At the DFT (PBEsol) level, the (100) Cs2PdS2 surface (Cmc21, no. 36) (film thickness 5.5 Å) shows a surface energy of 0.60 J/m².

At the DFT (r2SCAN) level, V2Mo13 (P-1, no. 2) shows a density of states within about 0.4 eV of the Fermi level of 0.530 states/eV per atom.

At the PET-MAD-S 1.6 (machine-learned potential) level, Cu2InAlS4 (I-42m, no. 121) shows a shear modulus (Hill average) of 27.95 GPa, a Young's modulus (Hill average) of 74.73 GPa, an elastic constant C11 of 98.68 GPa, an elastic constant C12 of 69.84 GPa, an elastic constant C13 of 63.57 GPa and an elastic constant C33 of 96.62 GPa.

At the GW (G0W0@r2SCAN) level, P_{O} (4-fold site) in post-perovskite MgGeO3 (Cmcm, no. 63) (on 1 of 18 sublattice sites) shows a computed widest gap near the Fermi level of 2.356 eV and a computed gap between filled and empty levels of 2.356 eV. In experiments on undoped MgGeO3 (Pbca), the optical gap is 5.68 eV (polycrystal, 295 K, diffuse reflectance).

According to r2SCAN+rVV10, neutral Y_{Zn} in YInZnS3 (Cmcm, no. 63) (supercell size: 36 atoms, reference: pure elements) (remark: doubtful: the cell's symmetry or starting geometry may have kept it from a lower structure) has a defect formation energy of -1.39 eV.

According to vdW-DF-cx, the (100) SrRuGe3 surface (I4mm, no. 107) (film thickness 11.1 Å) has a work function of 3.56 eV.

According to DFT (PBEsol), Pb substituting for V in V2AlC MAX phase (P63/mmc) (25% Pb) (remark: doubtful: the cells may differ in a second way, such as a distortion that only some of them made, so their differences needn't come from the stated change) has a density of states within about 0.4 eV of the Fermi level of 0.570 states/eV per atom.

According to DFT (PBEsol), a neutral Te interstitial in Ag3Te (C2/m) (32-atom cell, Te-rich) (remark: doubtful: the cell, or its vacuum, may be too small for this result) has a defect formation energy of 1.77 eV.

According to HSE12s, Hf_{Zr} in ZrCoSi (Pnma, no. 62) (on 1 of 8 sublattice sites) has a density of states within about 0.4 eV of the Fermi level of 0.442 states/eV per atom.

According to DFT (r2SCAN), I_{Br} (site 1 of 3) in K2CuBr3 (Pnma, no. 62) (on 1 of 24 sublattice sites) has a lattice constant a of 12.68 Å, a lattice constant b of 4.316 Å, a lattice constant c of 13.28 Å, a mean distance from the doped site to its nearest neighbour of 2.574 Å and a change in volume per atom of 1.078 %.

According to hybrid DFT (HSE06), Mo_{W} in WAl3 (Pmm2, no. 25) (on 1 of 8 sublattice sites) has a density of states within about 0.4 eV of the Fermi level of 0.252 states/eV per atom.

At the DFT (r2SCAN) level, neutral V_{Zn} (site 3 of 4) in HgZn2Te3 (Pm, no. 6) (supercell size: 24 atoms, reference: pure elements) shows a defect formation energy of 2.23 eV.

At the hybrid DFT (HSE06) level, the (100) ZrMnGe2 surface (P4/nmm, no. 129) (film thickness 11.2 Å) shows a computed band gap of 0.00 eV.

According to DFT (r2SCAN), Ag2Si4BiAs5 (P1, no. 1) has a mean distance from Bi to its 4 nearest neighbours of 2.710 Å.

According to hybrid DFT (HSE06), Na substituting for Sb in Cu3SbS4 (Pmn21) (1 in 4) has a density of states within about 0.4 eV of the Fermi level of 0.343 states/eV per atom.

At the vdW-DF2 level, Cr_{Cu} in L10 AuCu (P4/mmm, no. 123) (on 1 of 16 sublattice sites) (remark: doubtful: it includes the strain energy of another functional's geometry) shows a substitution energy of 0.37 eV.